First-principles data

[derived from the RPA on formation and cohesion (on r2SCAN's orbitals)] Ta₅Ba₂O₉ (P4/mmm, No. 123): formation energy per oxygen atom in the random phase approximation = -4.95 eV
[DFT-HSE06] SrNaBr₃ (R3̄, No. 148): calculated min. direct gap = 5.63 eV
[DFT-r2SCAN] MgZrO₃ (magnesium zirconium trioxide) (R3̄, No. 148): theoretical density = 4.68 g/cm3, energy relative to the most stable decomposition products = 70 meV/atom, atomisation energy per atom = 6.55 eV atom⁻¹
[an optimally tuned hybrid (PBE-based, with a spin-orbit correction)] ordered Mg₀.₅Cd₀.₅SiP₂ (I4̄, No. 82): calculated lowest direct band gap minus fundamental band gap from the optimally tuned hybrid = 0.00 eV
[DFT-HSE06] Mo₃Ag₂Te₃O₁₆ (C2, No. 5): calculated min. direct gap = 3.40 eV, calculated fundamental gap including spin–orbit effects = 3.24 eV [measured: band gap = 2.85 eV]
[DFT-r2SCAN] Ga₂Co₃V₃ (Pn3̄m, No. 224): maximum atomic magnetic moment μ_max = 1.04 μB, μ0M = 0.32 T, absolute value of the spin polarization at EF = 23 %, FM stabilisation energy against the most favourable competing order = 4 meV per magnetic atom
[DFT-r2SCAN] AuCd-type IrMo: bulk elastic modulus = 332 GPa
[DFT-r2SCAN] Cu2GaBSe4 (I-4): E_f = -0.37 eV atom⁻¹